Within r2SCAN+rVV10, the (10-11) surface of Ca2Y2O5 (space group P63mc) (remark: perhaps lowered by a distortion) is found to have a surface energy σ of 1.66 J m-2.
Fe3GaTe2 (space group P63/mmc) was studied in r2SCAN (remark: the magnetic order is undecided), where its net magnetization equals 1.22 μ_B/atom. Experimentally, it has a saturation moment per atom of 0.8403 μB (single crystal, 3 K, vibrating sample magnetometry).